Calculated properties

| compound | symmetry | case | observed | functional | remark | result |
|---|---|---|---|---|---|---|
| tetragonal lead zirconium oxide PbZrO3 | P4mm | - | - | r2SCAN | - | computed energy band gap 2.6 eV |
| trigonal Al3NP2 | P3m1 | +1.5% isotropic strain within the (0001) plane | - | LDA | - | computed energy band gap 0.2 eV |
| rhombohedral In8P3NAs4 | R3m | - | - | HSEsol | - | computed energy band gap 0.0 eV |
| hexagonal CrTi6C4Si | P-6m2 | - | - | PBE | - | mean atomic volume 12 A^3/atom |
| tetragonal Pb3SeTe2 | I4/mmm | - | - | PBEsol | - | lattice parameter a 4.485 Å; lattice constant c 18.97 Å; theoretical density 8.319 g cm⁻³; average distance from each atom to its closest neighbor 3.107 Å |
| HfTi4N5 | I4/m | - | - | PBEsol | - | mean atomic volume 10 A^3/atom |
| trigonal Si2CGe | P3m1 | uniaxial strain ∥ [0001]: -3.6%, transverse dimensions constant | - | GFN1-xTB (tight binding) | - | D(E) averaged from about 0.2 eV below to about 0.2 eV above E_F 0.051 states/eV per atom; energy relative to the unstrained structure 18.76 meV per atom; tension-positive uniaxial stress -10.31 GPa |
| WMoTe4 | - | sheet | - | PBEsol | - | average distance from each atom to its closest neighbor 2.708 Å; separation of the outermost nuclei along the surface normal 3.617 Å; lattice parameter a 3.494 Å; b-axis lattice constant 6.053 Å; average of the 3 shortest interatomic distances from the Te site 2.709 Å |
| MgCu3S3Se | Pm | - | - | PBE | - | average of the 4 shortest interatomic distances from the Cu site 2.312 Å |
| PbO | - | sheet | - | LDA | doubtful: the cell isn't fully relaxed | wavenumber of the lowest-lying optical phonon at the Brillouin zone centre (negative if imaginary) 83.78 cm^-1 |
| orthorhombic PbSi2Ge3 | C222_1 | - | - | MACE-MPA-0 (machine-learned potential) | - | E_f 0.2 eV atom⁻¹ |
| tetragonal Ru-Co-Ni compound Ru2Co3Ni3 | P-4m2 | - | - | PBE | - | D(E) averaged from about 0.2 eV below to about 0.2 eV above E_F 1.506 states/eV per atom; spin polarization ratio near the Fermi energy -8.47 %; largest atomic spin magnetic moment 1.457 Bohr magnetons |
| cubic Ag-In compound AgIn2 | Fm-3m | - | AgIn2 (I4/mcm): volume = 22.17 Å³/atom (diffraction) | PBEsol | - | mean atomic volume 24 A^3/atom |
| cubic vanadium iron germanide V6FeGe | Pm-3 | - | - | PBE | - | mean atomic volume 13 A^3/atom |
| epsilon-FeSi | P2_13 | - | band gap = 0.06 eV (cubic, approximate, below 100 K; gap closes at higher temperature) | r2SCAN0 | doubtful: the step to a band edge, which was taken from another method's bands, may not hold here | computed energy band gap 2.5 eV |
| tetragonal sodium titanium molybdenum oxide Na2TiMoO6 | P4/mmm | - | - | AM05 | - | mean atomic volume 11 A^3/atom |